Compound  Space group  Method  Calculated band gap [eV]  experiment
VO₂ (vanadium dioxide)  Pbca, no. 61  HSE06  1.9  VO2 (phase not stated): band gap = 0.6 eV (insulating phase)
Bi₁₆O₂₅  I-42m, no. 121  r2SCAN  0.2  -
Sr₃Pd₂Ga₃  Cmcm, no. 63  r2SCAN  0.0  -
RuGe  Pm-3m, no. 221  HSE06  0.0  RuGe (B20 cubic, P213): band gap = 0.15 eV (ceramic, electrical resistivity)
KFeAuI₅  C2/c, no. 15  r²SCAN+U+rVV10  1.2  -
Sr4N2S  Cmcm  r2SCAN  0.9  -
C₈H₅Cl₂NO  P2₁/c, no. 14  HSE06  3.4  -
Mn₄TiS₈  R-3m, no. 166  HSE06  0.0  -